Within r2SCAN, Fe3Co4Ge (space group P4/mmm) is found to have a shear modulus of 111 GPa and a Young's modulus of 281 GPa.
CaCu₄Al₂ (space group I4/mmm) was studied in r2SCAN, where its shear modulus equals 50 GPa and its Young's modulus equals 130 GPa.
PbB₂Se₄ (space group I422) was studied in r2SCAN, where its shear modulus equals 24 GPa and its Young's modulus equals 61 GPa.
Within r2SCAN, Mg₂Ti₅C₃ (space group R3̄m) is found to have a shear modulus of 57 GPa and a Young's modulus of 147 GPa.
Within LDA, HfTa₂N (space group P4/nmm) is found to have a shear modulus of 85 GPa and a Young's modulus of 228 GPa.
Within r2SCAN, HfNbB4 (space group Immm) is found to have a shear modulus of 229 GPa and a Young's modulus of 539 GPa. When Nb0.5Hf0.5B2 (alloy, P6/mmm) is measured, the Young's modulus is 586 GPa (97.4% dense, micro-indentation at 3 N).
Within r2SCAN, Pd₃B (space group Pnma) is found to have a shear modulus of 56 GPa and a Young's modulus of 154 GPa.
Within r2SCAN, spinel MgAl₅O₇N (space group R3m) is found to have a shear modulus of 122 GPa and a Young's modulus of 308 GPa.
ReTe₂ (space group P1̄) was studied in r2SCAN+rVV10, where its shear modulus equals 26 GPa and its Young's modulus equals 65 GPa.
Within r2SCAN, BaMgTe₂ (space group Pnma) is found to have a shear modulus of 17 GPa and a Young's modulus of 42 GPa.
Within r2SCAN, BiInSe₃ (space group R3m) is found to have a shear modulus of 9 GPa and a Young's modulus of 25 GPa.
Within r2SCAN, Cu₄MnTe₄ (space group P3̄m1) is found to have a shear modulus of 13 GPa and a Young's modulus of 33 GPa.
ZnHf₆N₃ (space group P2₁/m) was studied in r2SCAN, where its shear modulus equals 94 GPa and its Young's modulus equals 237 GPa.
NiPdAl₂ (space group P4/mmm) was studied in r2SCAN, where its shear modulus equals 71 GPa and its Young's modulus equals 187 GPa.
Ti₂PdCu₂ (space group P4/nmm) was studied in r2SCAN, where its shear modulus equals 68 GPa and its Young's modulus equals 178 GPa.
Within r2SCAN, K₂WO₄ (space group C2/m) is found to have a shear modulus of 10 GPa and a Young's modulus of 27 GPa.
Within r2SCAN+rVV10, Y₂NiGa (space group P2₁/m) is found to have a shear modulus of 27 GPa and a Young's modulus of 72 GPa.
NbCd7Sn8Sb8As8 (space group P1) was studied in r2SCAN+rVV10, where its shear modulus equals 19 GPa and its Young's modulus equals 50 GPa.
Within r2SCAN, chalcopyrite CdGeP2 (space group I-42d) is found to have a shear modulus of 39 GPa and a Young's modulus of 99 GPa.
BiCuPdSe₃ (space group P2₁2₁2₁) was studied in r2SCAN, where its shear modulus equals 18 GPa and its Young's modulus equals 48 GPa.
Within r2SCAN+rVV10, Mn₂AlCr₃Se₈ (space group R3̄m) is found to have a shear modulus of 30 GPa and a Young's modulus of 80 GPa.
BaCa2V2O8 (space group R-3) was studied in r2SCAN, where its shear modulus equals 40 GPa and its Young's modulus equals 105 GPa.
Within r2SCAN, Mn₅Co₆Si (space group Immm) is found to have a shear modulus of 128 GPa and a Young's modulus of 321 GPa.
Within r2SCAN+rVV10, Bi4O7 (space group P-1) is found to have a shear modulus of 43 GPa and a Young's modulus of 111 GPa.
NbMo₄Si₃ (space group I4/mcm) was studied in r2SCAN, where its shear modulus equals 127 GPa and its Young's modulus equals 325 GPa.
Pr₂Ni₂Hg (space group Cmmm) was studied in r2SCAN, where its shear modulus equals 24 GPa and its Young's modulus equals 65 GPa.
Ca8La8Fe8Sn7SiO48 (space group P1) was studied in r2SCAN+U, where its shear modulus equals 81 GPa and its Young's modulus equals 211 GPa.
MgCdZnMnTi₄O₁₂ (space group P1) was studied in r2SCAN+U, where its shear modulus equals 69 GPa and its Young's modulus equals 184 GPa.
Within r2SCAN, Hf₂TiO₆ (space group P2₁/c) is found to have a shear modulus of 82 GPa and a Young's modulus of 216 GPa.
Within r2SCAN, Th₃AsN₃ (space group R3m) is found to have a shear modulus of 56 GPa and a Young's modulus of 148 GPa.
Within PBEsol, Y₈Si₁₁ (space group Imm2) is found to have a shear modulus of 68 GPa and a Young's modulus of 166 GPa.
HfNb₄Sb₄ (space group I4/m) was studied in r2SCAN, where its shear modulus equals 57 GPa and its Young's modulus equals 145 GPa.